Simulation summary

compound & space group & system & experiment & theory & computed smallest direct gap [eV] \\
\hline
ordered In$_{0.5}$Sc$_{0.5}$N & No. 156 & - & - & PBE0 & 3.181 \\
GaAlN2 & P-4m2 & - & - & DFT-PBEsol & 2.707 \\
lithium barium fluoride (LiBaF$_3$) & No. 221 & - & optical gap 10.08 eV (single crystal, VUV absorption edge) & hybrid DFT (HSE06) & 8.714 \\
rhombohedral LaAlO3 & R-3c & - & band gap 5.6 eV (perovskite) & DFT-PBE & 3.938 \\
cooperite (platinum(II) sulfide) & - & - & band gap 0.64 eV (thermal gap) & GW (G₀W₀@PBEsol) & 1.329 \\
zinc-blende ZnS & F-43m & at 1.5 GPa & ZnS (zinc blende, F-43m) at ambient pressure: band gap 3.7 eV & PBE+D3 & 2.253 \\
α-germanium telluride & - & under 0.5 GPa pressure & - & HSE06@PBE & 0.994 \\
ZnBeSe$_2$ & No. 160 & +1.5% (0001) biaxial strain, out-of-plane dimension fixed & - & HSE06@PBE & 3.290 \\
ordered Sn$_{0.5}$Ge$_{0.5}$S$_{0.5}$Se$_{0.5}$ & No. 160 & +3% (0001) biaxial strain, out-of-plane dimension fixed & - & RPBE & 0.766 \\
Al$_2$InAs$_2$Sb & No. 119 & - & - & hybrid DFT (HSE06) & 1.336 \\
AlBAs$_2$ & No. 115 & - & - & GLLB-SC & 1.137 \\
Ga3AlP4 & P-43m & - & - & HSE06@PBE & 2.299 \\